{"compound": "chalcopyrite CuInS2", "space_group": "I-42d", "method": "PBE+D3", "remark": "without LO-TO splitting", "top zone-centre optical mode [cm-1]": 320, "expt.": "highest zone-centre phonon = 328 cm⁻¹ (infrared spectroscopy)"}
{"compound": "stibnite Sb2S3", "space_group": "Pnma", "system": "on the r2SCAN+rVV10 structure", "method": "r2SCANh", "computed Eg [eV]": 1.91, "expt.": "band gap = 1.7 eV (0 K)"}
{"compound": "GGG (gadolinium gallium garnet)", "method": "r2SCANh", "remark": "in its own antiferromagnetic order", "magnetic moment per atom [Bohr magnetons per atom]": 0.00}
{"compound": "Pb3Y5", "space_group": "#193", "method": "BEEF-vdW", "formation energy from the elements [eV per atom]": -0.53, "expt.": "formation enthalpy = -518.4 kJ/mol, or -0.6716 eV/atom (high-temperature direct synthesis calorimetry)"}
{"compound": "sillenite Bi12O20Ti", "method": "GGA-PBEsol", "C33 [GPa]": 124, "C44 [GPa]": 25.3, "C66 [GPa]": 25.3, "expt.": "C44 = 25 GPa (295 K, piezoelectric resonance)"}
{"compound": "HgCl2", "space_group": "Pnma", "system": "on the r2SCAN+rVV10 structure", "method": "G0W0 and the Bethe-Salpeter equation, for the lowest exciton, which may be dark or indirect", "computed Eg^opt [eV]": 4.61, "expt.": "band gap = 4.4 eV"}
{"compound": "sodalite-type Al6Ca4O16W", "space_group": "#217", "method": "vdW-DF2", "polycrystalline shear modulus G [GPa]": 34.6, "Young's modulus (isotropic average) [GPa]": 90.8, "isotropic Poisson's ratio": 0.313, "C11 [GPa]": 106, "C12 [GPa]": 68.0, "C13 [GPa]": 68.0}
{"compound": "TiOBr", "space_group": "Pmmn", "method": "rVV10", "magnetic moment per atom [Bohr magnetons per atom]": 0.00}